Computed values

compound & symmetry & case & experiment & method & theoretical energy gap [eV] \\
\hline
V2CoS6 & #12 & - & - & vdW-DF2 & 0.00 \\
Y2Ge2O7 & C2/c & - & - & HSE06 & 5.84 \\
CuSr2O2ClI & #107 & - & - & LDA & 0.00 \\
SnGe4SiN8 & #82 & - & - & LDA & 1.74 \\
NaLiZnS2 & P3m1 & -0.75% biaxial strain in the (0001) plane & unstrained NaLiZnS2 (alloy, P-3m1): band gap = 3.41 eV (UV-Vis transmission) & HSE12 & 3.46 \\
IrNiRh4Zr2 & #65 & - & - & PBEsol & 0.00 \\
Al2NiRu4W & #166 & -1.2% biaxial strain in the (10-10) plane & - & HSE06 & 0.00 \\
Mg2Sr2SiGe & #99 & - & - & PBEsol & 0.00 \\